rock-salt GeSe (Fm-3m) by PBE → bulk modulus B 58 GPa; vs measured: GeSe (Pnma): bulk modulus 37.9 GPa
ordered Hf0.5Zr0.5GeO4 (I-4, No. 82) by SevenNet-0 (machine-learned potential) → ΔEf -2.59 eV/atom
hafnium trisulfide (HfS3) (P2_1/m, No. 11), +4.5% biaxial strain in the (001) plane, other dimensions held by PBE+D3(BJ) → lowest ω_opt(Γ) (< 0 if imaginary) 60.02 1/cm
NbGe (Fm-3m, No. 225) by PBE → single-crystal elastic constant C44 22.31 GPa, Hill-averaged Poisson ratio 0.334, longitudinal acoustic velocity (polycrystalline average) 5.294 km/s, aggregate shear-wave velocity VS 2.641 km/s, Debye temperature ΘD from the average sound velocity 334.4 K
WMoN2 (P-3m1), +3% uniaxial strain along [1-100] by PBEsol → V/N 10.0 Å³ per atom
Pb2ZrSnO6 (P4/mmm, No. 123), at 8 GPa by LDA → V/N 13.0 Å³ per atom
BaPdAgIn2 (I4mm, No. 107) by SevenNet-0 (machine-learned potential) → bulk modulus B 50 GPa
Ti2Te3 (P-31c, No. 163) by PET-OMat-S (machine-learned potential) → V/N 25.6 Å³ per atom
InGaAlN3 (P3m1, No. 156), -0.75% biaxial strain in the (11-20) plane by PBE → V/N 10.3 Å³ per atom
silicon carbide (SiC) (P6_3/mmc, No. 194) by r²SCAN → density of electronic states g(E) within roughly 0.2 eV on either side of the Fermi level 0.082 states/eV per atom, E − E(P63mc) 859.9 meV per atom
GeSc2Te4 (R3m, No. 160) by LDA → density of electronic states g(E) within roughly 0.2 eV on either side of the Fermi level 0.230 states/eV per atom
TiNbRu2 (P4/mmm, No. 123) by PBE → density of electronic states g(E) within roughly 0.2 eV on either side of the Fermi level 0.965 states/eV per atom, mean Fermi velocity ⟨vF⟩ 3.204 10⁵ m/s
GaAl2N2P (P2_1, No. 4), +3% uniaxial strain along [100] by PBE (remark: doubtful) → electron band mass 0.23 m0
Ni2HgSn (P-6m2, No. 187) by PBE → density of electronic states g(E) within roughly 0.4 eV on either side of the Fermi level 0.593 states/eV per atom
ordered Ga0.5In0.5CuO2 (P-3m1, No. 164) by MACE-MPA-0 (machine-learned potential) → single-crystal elastic constant C44 27.28 GPa, Hill-averaged Poisson ratio 0.347, longitudinal acoustic velocity (polycrystalline average) 5.579 km/s, aggregate shear-wave velocity VS 2.697 km/s, Debye temperature ΘD from the average sound velocity 384.4 K
Hf2Ag (I4/mmm) by PBEsol → density of electronic states g(E) within roughly 0.2 eV on either side of the Fermi level 0.418 states/eV per atom, mean Fermi velocity ⟨vF⟩ 4.717 10⁵ m/s
InAlO3 (P63/mmc), +1% biaxial strain in the (0001) plane by PBEsol → static relative permittivity 10.6
As (Im-3m) by CHGNet 0.3.0 (machine-learned potential) → single-crystal elastic constant C11 49.02 GPa, single-crystal elastic constant C12 30.99 GPa, single-crystal elastic constant C44 -10.45 GPa
α-cesium antimony chloride (P321, No. 150), -1.5% biaxial strain in the (11-20) plane by PBE → V/N 35.3 Å³ per atom; vs measured: unstrained Cs3Sb2Cl9 (P321): volume 33.68 Å³/atom (diffraction)
Mn4O3S3 (R32, No. 155), +1.5% biaxial strain in the (0001) plane by PBE → a 5.578 Å, c-axis length 14.98 Å, theoretical density 4.490 g/cm³, mean nearest-neighbor separation 2.114 Å, shortest Mn nearest-neighbour distance 2.023 Å, longest Mn–X distance (X = first-shell neighbor) 2.251 Å
ZrNi4Sn (F-43m) by PET-OMat-S (machine-learned potential) → ΔEf -0.39 eV/atom
CuPt-ordered GaAlAs2 (R3m) by GFN1-xTB (tight binding) → V/N 22.8 Å³ per atom
Cd2SSe, sheet by PET-OMat-S (machine-learned potential) (remark: without LO-TO splitting) → highest Γ-point phonon frequency 221 1/cm
MgBi2Se4, 2D sheet, on the lattice of MgIn2Se4 by r²SCAN → conduction band minimum below the vacuum level 4.51 eV
ScGa3O6 (R3, No. 146) by PBE → theoretical density 5.523 g/cm³, mean nearest-neighbor separation 1.964 Å, a 5.133 Å, c-axis length 13.84 Å, average distance from the Sc site to its 6 nearest neighbors 2.125 Å
BaCuBi (P63/mmc), at 1 GPa by WC → density of electronic states g(E) within roughly 0.2 eV on either side of the Fermi level 0.145 states/eV per atom
Na2NiO2 (Immm, No. 71), +2% uniaxial strain along [100] by PBEsol → E_strained − E_unstrained 3.399 meV per atom, tension-positive uniaxial stress 4.471 GPa
NaLaSn2S6 (P4/mmm, No. 123) by PET-OMat-S (machine-learned potential) → single-crystal elastic constant C44 14.62 GPa, Hill-averaged Poisson ratio 0.358, longitudinal acoustic velocity (polycrystalline average) 4.401 km/s, aggregate shear-wave velocity VS 2.067 km/s, Debye temperature ΘD from the average sound velocity 236.0 K
InBSb2 (P-4m2, No. 115) by PBEsol (remark: doubtful) → density of electronic states g(E) within roughly 0.2 eV on either side of the Fermi level 0.124 states/eV per atom
ordered Mg0.5Zn0.5Se (R-3m, No. 166) by PBEsol (remark: without LO-TO splitting) → highest Γ-point phonon frequency 272 1/cm
La2ScAlO6 (P-6m2) by SevenNet-0 (machine-learned potential) (remark: without LO-TO splitting) → highest Γ-point phonon frequency 845 1/cm
ordered ZnS0.6Se0.4 (R3m, No. 160) by LDA → calculated E_gap 1.45 eV